{"compound": "HAlO2", "system": "two-dimensional structure, uniaxially strained in-plane by +1.2%, normal to a shortest lattice vector", "method": "DFT-PBEsol", "ionisation energy [eV]": 5.76}
{"compound": "SnSSe", "system": "two-dimensional structure, at the lattice parameters of WSSe", "method": "DFT-PBEsol", "electron work function [eV]": 5.13}
{"compound": "CsCl-type TiRu", "method": "DFT-PBEsol", "remark": "without LO-TO splitting", "highest-frequency Γ mode without LO–TO splitting [cm⁻¹]": 231}
{"compound": "MnFeTe2", "system": "sheet, +2% uniaxial strain in its plane, at right angles to a shortest lattice vector, other dimensions held", "method": "DFT-PBEsol", "density of states within about 0.2 eV of the Fermi energy [states/eV per atom]": 0.642, "spin polarisation of the electronic states near the Fermi level [%]": 50.10, "maximum atom-resolved spin moment [μB]": 2.121, "elastic strain energy [meV atom⁻¹]": 2.115, "uniaxial stress (tension positive) [N/m]": 1.046}
{"compound": "fcc elemental silver", "method": "DFT-PBE", "remark": "doubtful", "compression modulus [GPa]": 93, "measured": "bulk modulus 102 GPa (fcc, 298 K, from elastic constants)"}
{"compound": "scandium indium yttrium nitride (Sc2InY2N5)", "space_group": "Immm", "system": "at p = 6 GPa", "method": "DFT (LDA)", "computed band-gap energy [eV]": 0.46}
{"compound": "chromium rhenium sulfide (CrReS6)", "space_group": "P4/m", "system": "at p = 5 GPa", "method": "DFT-PBEsol", "atomic volume [Å3/atom]": 18.2}
{"compound": "zinc-blende InP", "space_group": "F-43m", "method": "DFT (LDA)", "remark": "without LO-TO splitting", "highest-frequency Γ mode without LO–TO splitting [cm⁻¹]": 307, "measured": "highest zone-centre phonon 308.2 cm⁻¹ (zincblende, 4.2 K, quoted from earlier work)"}
{"compound": "Pd3CoSe2Te2", "space_group": "P3m1", "system": "(0001) plane strained biaxially by -1.2%", "method": "DFT-PBE", "density of states within about 0.2 eV of the Fermi energy [states/eV per atom]": 0.708, "elastic strain energy [meV atom⁻¹]": 2.045, "mean in-plane stress (negative in compression) [GPa]": -1.432}
{"compound": "double perovskite Sr2AlSbO6", "system": "uniaxial strain ∥ [110]: +1.5%", "method": "PET-OMat-S (machine-learned potential)", "elastic strain energy [meV atom⁻¹]": 2.132, "σ (uniaxial, tension positive) [GPa]": 3.737}
{"compound": "Fe2CoNi intermetallic", "space_group": "P4/mmm", "method": "EAM (force field)", "remark": "doubtful: it relaxed to a cell whose proportions differ from the given one's by over 8%", "atomic volume [Å3/atom]": 11.5}
{"compound": "Fe9PtPd2 intermetallic", "space_group": "P4/mmm", "method": "EAM (force field)", "atomic volume [Å3/atom]": 12.4}
{"compound": "RbLaS2", "space_group": "R-3m", "system": "+2.4% biaxial strain in the (10-10) plane, other dimensions held", "method": "DFT-r2SCAN", "elastic strain energy [meV atom⁻¹]": 9.695, "mean in-plane stress (negative in compression) [GPa]": 1.977}
{"compound": "AgSn2 intermetallic", "space_group": "Fm-3m", "method": "DFT-PBEsol", "density of states within about 0.2 eV of the Fermi energy [states/eV per atom]": 0.522, "Hill-averaged shear modulus G_H [GPa]": 3.83, "E_VRH [GPa]": 11.27, "elastic stiffness coefficient c11 [GPa]": 85.16, "elastic stiffness coefficient c12 [GPa]": 56.85, "elastic stiffness coefficient c44 [GPa]": 0.91}
{"compound": "gallium aluminum antimonide (Ga5AlSb6)", "space_group": "P3m1", "system": "(11-20) plane strained biaxially by -1.5%", "method": "DFT-r2SCAN", "atomic volume [Å3/atom]": 28.3}
{"compound": "MgCr2O4", "space_group": "Fd-3m", "system": "-2.4% uniaxial strain along [111], other dimensions held", "method": "DFT-PBEsol", "remark": "not the ground state", "hole effective mass (harmonic mean over directions) [m_0]": 3.413, "maximum atom-resolved spin moment [μB]": 2.829, "elastic strain energy [meV atom⁻¹]": 6.367, "σ (uniaxial, tension positive) [GPa]": -7.870, "measured": "unstrained MgCr2O4 (Fd-3m): ordered moment 2.63 μB (for Cr, 4.2 K)"}
{"compound": "tungsten molybdenum tin sulfide (W2MoSnS8)", "space_group": "P-6m2", "method": "rev-vdW-DF2", "unit-cell parameter a [Å]": 3.273, "cell parameter along the c axis [Å]": 24.54, "ρ [g/cm^3]": 6.118, "mean distance to the closest neighbouring atom [Å]": 2.460}
{"compound": "Al4SbPS3", "space_group": "P-6m2", "method": "PET-OMAD-S (machine-learned potential)", "heat of formation [eV per atom]": -0.38}
{"compound": "MnCoNi2", "space_group": "Pmmm", "system": "-2.4% biaxial strain in the (001) plane", "method": "DFT-PBEsol", "remark": "not the ground state", "atomic volume [Å3/atom]": 10.4}
{"compound": "NaInSi2O6 pyroxene", "method": "DFT-PBE", "heat of formation [eV per atom]": -2.32}
{"compound": "tetragonal rutile vanadium dioxide", "method": "DFT-PBEsol", "density of states within about 0.2 eV of the Fermi energy [states/eV per atom]": 0.504, "spin polarisation of the electronic states near the Fermi level [%]": 82.71}
{"compound": "wurtzite InAs", "space_group": "P63mc", "system": "-2.4% biaxial strain in the (11-20) plane", "method": "DFT (LDA)", "elastic strain energy [meV atom⁻¹]": 10.67, "mean in-plane stress (negative in compression) [GPa]": -2.570}
{"compound": "NiPt intermetallic", "space_group": "Pm-3m", "method": "DFT-PBE", "density of states within about 0.2 eV of the Fermi energy [states/eV per atom]": 1.583, "mean Fermi velocity ⟨v_F⟩ [10⁵ m/s]": 3.365}
{"compound": "In4P2AsSb", "space_group": "P-4m2", "system": "+1.5% biaxial strain in the (001) plane, other dimensions held", "method": "DFT-HSE06", "computed lowest direct band-gap energy E_dir [eV]": 0.290}
{"compound": "GeSi11", "space_group": "C2", "method": "DFT (LDA)", "remark": "doubtful", "effective mass of electrons [m_0]": 0.28}
{"compound": "In5Al3P7As", "space_group": "Cm", "method": "PET-OMAD-S (machine-learned potential)", "atomic volume [Å3/atom]": 23.7}
{"compound": "ruthenium silicide (RuSi2)", "space_group": "Fm-3m", "method": "DFT-PBE", "remark": "without LO-TO splitting", "highest-frequency Γ mode without LO–TO splitting [cm⁻¹]": 252}
{"compound": "layered lithium niobite", "method": "HSE06@PBE", "computed band-gap energy [eV]": 2.43}
{"compound": "mercury zinc platinum fluoride (HgZnPt2F12)", "space_group": "P-1", "method": "DFT-PBEsol", "Debye temperature (elastic) [K]": 249.9}
{"compound": "MgCdAlGa3S8", "space_group": "R3m", "method": "MACE-MPA-0 (machine-learned potential)", "Hill-averaged shear modulus G_H [GPa]": 27.96, "E_VRH [GPa]": 75.05, "elastic stiffness coefficient c11 [GPa]": 132.4, "elastic stiffness coefficient c12 [GPa]": 60.70, "elastic stiffness coefficient c13 [GPa]": 46.52, "elastic stiffness coefficient c33 [GPa]": 141.0}
{"compound": "barium hafnium zirconium oxide (Ba2HfZrO6)", "space_group": "P4/mmm", "system": "-2.4% (110) biaxial strain, out-of-plane dimension fixed", "method": "HSE06@PBE", "computed lowest direct band-gap energy E_dir [eV]": 5.323}
{"compound": "Ge3Br2I4", "space_group": "P-3m1", "system": "+1% biaxial strain in the (0001) plane", "method": "optB88-vdW", "elastic strain energy [meV atom⁻¹]": 0.932, "mean in-plane stress (negative in compression) [GPa]": 0.421}